Simulation summary

## VZn3 [Pm-3m], -4.5% isotropic strain within the (001) plane
PBE results
density: 7.733 g/cm³
mean distance to the nearest neighbour: 2.582 Å
shortest distance from V to its first shell of neighbours: 2.582 Å
longest distance from V to its first shell of neighbours: 2.700 Å
strain normal to the (001) plane: 4.017 %

## CuAuBr2 [R-3m]
r2SCAN results
density: 8.157 g/cm³
mean distance to the nearest neighbour: 2.722 Å
lattice constant a: 3.795 Å
lattice constant c: 20.58 Å
mean distance from the Cu site to its 6 nearest neighbours: 2.656 Å

## BiBr3, 2D slab
PW91 results
calculated smallest direct gap: 3.178 eV

## Bi4Sb2Te9, sheet
PBE+D3 results
remark: doubtful
ionization potential: 5.14 eV

## FeSi-type OsSi [P213]
LDA results
volume: 13.1 Å³ per atom
expt.: volume 13.22 Å³/atom (diffraction)

## CdZn4Te5 [I-4m2], +1.5% isotropic strain within the (001) plane
PBEsol results
calculated smallest direct gap: 0.754 eV

## Na2Zn2O3 [P43212]
PBEsol results
volume: 12.8 Å³ per atom
expt.: Na2Zn2O3 (P21/c): volume 12.91 Å³/atom (diffraction)

## Cd2Sb2O7 [C2/m]
PBEsol results
formation energy: -1.05 eV per atom

## wurtzite MgTe [P63mc], +3% uniaxial strain along [1-100], other dimensions held
r²SCAN+rVV10 results
mean electron effective mass: 0.19 electron masses

## Ba2ZrTiO6 [P4/mmm], +2% biaxial strain in the (100) plane, other dimensions held
PBEsol results
calculated band gap: 2.12 eV
expt.: unstrained Ba2ZrTiO6 (alloy, Pm-3m): band gap 3.3 eV (diffuse reflectance)

## In2SbF [P4/nmm]
PBE+D3 results
remark: doubtful: it includes the strain energy of another functional's geometry
formation energy: -0.80 eV per atom

## MgGeO2 [Amm2]
LDA results
remark: doubtful: it includes the strain energy of another functional's geometry
formation energy: -1.98 eV per atom

## NbWAs2P2 [Cm]
PET-OMat-S (machine-learned potential) results
bulk modulus: 141 GPa

## BiAlO3 [R3m], -3% (0001) biaxial strain, out-of-plane dimension fixed
HSE06@PBE results
calculated band gap: 3.91 eV

## LiNbO3-type MnSnO3, -4.5% isotropic strain within the (0001) plane
PBEsol results
lattice constant a: 5.126 Å
lattice constant c: 14.86 Å
density: 6.530 g/cm³
mean distance to the nearest neighbour: 2.024 Å
shortest distance from Sn to its first shell of neighbours: 2.036 Å
longest distance from Sn to its first shell of neighbours: 2.123 Å

## Nb2MoVO8 [Pm]
PBEsol results
shortest distance from Nb to its first shell of neighbours: 1.944 Å
longest distance from Nb to its first shell of neighbours: 2.070 Å